InGaSe2, 2D form, biaxially strained in plane by +4%
functional: PBE+D3(BJ)
lowest Γ-point phonon frequency excluding acoustic modes (imaginary reported as negative): 41.72 cm⁻¹

Pt3S3Te2Se, 2D form
functional: r²SCAN+rVV10
remark: doubtful
ionisation energy: 5.2 eV

LaSO [Cmce, No. 64], -1.5% (001) biaxial strain
functional: HSE06@PBE
calculated bandgap energy: 2.6 eV
expt.: unstrained LaSO (Cmce): band gap = 2.56 eV (powder, diffuse reflectance)

Mo6C5 [C2/m]
functional: r2SCAN
remark: doubtful: it includes the strain energy of another functional's geometry
formation enthalpy: 0.0 eV atom⁻¹

CaCu5-type LaCo5, -2% (0001) biaxial strain
functional: LDA
magnetization M: 1.1 μB/atom
expt.: unstrained LaCo5 (P6/mmm): saturation moment per atom = 1.22 μB

In3GaTe4 [P3m1, No. 156], -2% (0001) biaxial strain
functional: TASK
directional harmonic mean hole mass ⟨1/mh*⟩⁻¹: 0.310 m0

PbCdI4 [P2/m, No. 10]
functional: rev-vdW-DF2
a: 6.914 Å
cell length b: 4.381 Å
c-axis length: 7.769 Å
ρ_calc: 5.838 g cm⁻³
average nearest-neighbor distance ⟨dNN⟩: 3.073 Å
lattice parameter β (conventional cell): 90.62 degrees

BiSb3S6 [Cm, No. 8]
functional: PBE+D3(BJ)
average first-shell bond length around the S site: 2.790 Å

MgCdZnO3 [Cm, No. 8], +1.5% (001) biaxial strain
functional: PBE
mean atomic volume: 14 Å³ per atom

InAlAsSb [P-4m2]
functional: PBEsol+D3(BJ)
remark: without LO-TO splitting
ω_max(Γ): 346 cm⁻¹

Ge3Sn [Fm-3m, No. 225], lattice fixed to that of Ni3Sn
functional: PW91
electronic density of states near the Fermi level (within about 0.2 eV): 0.420 states/eV per atom
Fermi velocity averaged over the Fermi surface: 14.61 10⁵ m/s

WSiO4 [I-4m2, No. 119]
functional: PBE
GH: 26.28 GPa
E_VRH: 69.89 GPa
maximum zone-centre vibrational frequency of the computational cell: 1115 cm⁻¹
Poisson's ratio (Voigt–Reuss–Hill average): 0.330

SnVS2Se2, sheet
functional: LDA
magnetization M: 0.0 μB/atom

TlBGaAl2As5 [R3m]
functional: PET-OMat-S (machine-learned potential)
formation enthalpy: -0.1 eV atom⁻¹

MgZnO2 [R3m, No. 160], +0.8% (0001) biaxial strain
functional: PBEsol
total energy per atom referenced to zero strain: 1.069 meV/atom
average of the two in-plane principal stresses (tension taken as positive): 1.989 GPa

CdZnO2 [P3m1]
functional: PBE
compression modulus: 111 GPa

CuAu-I ordered InGaAs2 [P-4m2, No. 115]
functional: HSE06
calculated bandgap energy: 0.4 eV
expt.: Ga0.5In0.5As (alloy): band gap = 0.8 eV (polycrystal, 100 K, direct, n = 5e16 to 2.5e18 cm-3, photoconductivity)

HfWO5 [Pm, No. 6], uniaxial strain ∥ [001]: +1.2%
functional: r2SCAN
longest center-to-vertex distance in the Hf coordination polyhedron: 2.163 Å
average lateral strain: -0.221 %

PdCuSn8 [C222]
functional: PBE
ρ_calc: 7.494 g cm⁻³
average nearest-neighbor distance ⟨dNN⟩: 2.810 Å
c-axis length: 6.455 Å
average of the 8 shortest interatomic distances from the Pd site: 2.836 Å

Sn2GeSiO8 [Imm2, No. 44]
functional: r2SCAN
formation enthalpy: -2.0 eV atom⁻¹

Rb2AgInBr6 [Fm-3m], +2.4% biaxial strain in the (001) plane
functional: PBEsol
mean atomic volume: 33 Å³ per atom

AlSb [F-43m], -1% uniaxial strain along [111]
functional: PBEsol
directional harmonic mean hole mass ⟨1/mh*⟩⁻¹: 0.177 m0
total energy per atom referenced to zero strain: 0.851 meV/atom
uniaxial stress (tension positive): -0.900 GPa
expt.: unstrained AlSb (F-43m): hole mass = 0.4 m_e

EuTiCo11 [Imm2]
functional: PBE+U
mean atomic volume: 13 Å³ per atom

Mo2Se3Te [P-3m1, No. 164]
functional: PET-OMat-S+D3(BJ) (machine-learned potential)
mean atomic volume: 21 Å³ per atom